Simulation summary

## Zn$_2$TiPbO$_6$ (#146)
PBE0+SOC results
bulk modulus: 183 GPa

## Pb$_4$Cd$_2$SnTe$_7$ (#160)
MACE-MPA-0 (machine-learned potential) results
shear modulus (Hill average): 14.67 GPa
Young's modulus (Hill average): 39.18 GPa
elastic constant C11: 56.96 GPa
elastic constant C12: 32.38 GPa
elastic constant C13: 29.84 GPa
elastic constant C33: 59.67 GPa

## NaBiTi2O6 (P4mm)
DFT-r2SCAN results
remark: doubtful: two programs disagree under PBEsol
static dielectric constant: 28.7
measured: Bi0.5Na0.5TiO3 (alloy, perovskite, rhombohedral, R3c): static permittivity = 705 (ceramic, 298 K, at 100 kHz, 95% dense, LCR meter)

## SrZnSi (#194)
DFT-r2SCAN results
remark: doubtful
phonon-limited resistivity at 300 K: 76.1 μΩ cm

## TaW$_2$MoN$_4$ (#38)
DFT-r2SCAN results
density: 14.11 g/cm³
mean distance to the nearest neighbour: 2.180 Å
lattice constant a: 2.874 Å
lattice constant b: 5.753 Å
lattice constant c: 9.976 Å
mean distance from the N site to its 6 nearest neighbours: 2.197 Å

## IrAl4 (R-3m)
DFT-HSE06 results
volume: 15.3 Å³ per atom

## BaSrBiAsO$_6$ (#146)
DFT-PBEsol results
volume: 14.0 Å³ per atom

## YScCu$_2$ (#123)
PET-MAD-S 1.6 (machine-learned potential) results
lowest optical phonon at the zone centre (negative if imaginary): 90.09 cm⁻¹

## Cu$_3$Te (#221)
CHGNet 0.3.0 (machine-learned potential) results
volume: 15.4 Å³ per atom

## AgInSnSe$_4$ (#82)
MACE-MPA-0+D3(BJ) (machine-learned potential) results
highest zone-centre vibration of the computed cell: 217.9 cm⁻¹

## GeSi$_5$C$_5$Sn (#156)
GFN1-xTB (tight binding) results
lowest optical phonon at the zone centre (negative if imaginary): 67.80 cm⁻¹

## Ba$_4$BiSb$_3$O$_{10}$ (#1)
DFT-PBEsol results
hole mass (harmonic mean over directions): 1.726 m_e
shear modulus (Hill average): 23.51 GPa
Young's modulus (Hill average): 60.44 GPa
highest zone-centre vibration of the computed cell: 628.8 cm⁻¹
energy of mixing from Ba2Bi2O5 and Ba2Sb2O5 in the P21/c structure: -6.189 meV/atom
Poisson's ratio (Hill average): 0.285

## Pb$_4$CdS$_5$ (#87)
BLYP results
hole mass (harmonic mean over directions): 0.419 m_e

## LiInO$_2$ (#156)
DFT-HSE06 results
computed smallest direct gap: 4.027 eV

## Rb$_4$TeSe (#123)
SevenNet-0 (machine-learned potential) results
shear modulus (Hill average): 4.94 GPa
Young's modulus (Hill average): 13.07 GPa
elastic constant C11: 18.27 GPa
elastic constant C12: 9.20 GPa
elastic constant C13: 8.40 GPa
elastic constant C33: 22.24 GPa

## CaHfCu$_4$Al$_2$ (#187)
DFT-PBEsol results
formation energy: -0.27 eV per atom

## Sc$_3$GaO (#221)
DFT-HSE06 results
density of states within about 0.2 eV of the Fermi level: 0.448 states/eV per atom

## Nb$_2$FeMn (#225)
DFT-r2SCAN results
volume: 14.4 Å³ per atom

## La2Cu2Sn (Immm)
PET-OMat-S (machine-learned potential) results
volume: 23.9 Å³ per atom

## BaAcGaO$_4$ (#107)
DFT-r2SCAN results
electron effective mass: 0.53 electron masses

## Li$_2$TaBiO$_6$ (#146)
rev-vdW-DF2 results
volume: 11.2 Å³ per atom

## B2 VRu (Pm-3m), -3% biaxial strain in the (111) plane
DFT-r2SCAN results
volume: 12.9 Å³ per atom
measured: unstrained VRu (Pm-3m): volume = 13.50 Å³/atom (diffraction)

## GeSiC$_2$ (#160), +1% [0001] uniaxial strain
SOGGA11 results
energy relative to the unstrained cell: 1.522 meV/atom
uniaxial stress, positive in tension: 4.330 GPa

## Cd3Pt4In (I4/mmm)
PET-OMAD-S (machine-learned potential) results
remark: without LO-TO splitting
highest zone-center phonon: 181 cm⁻¹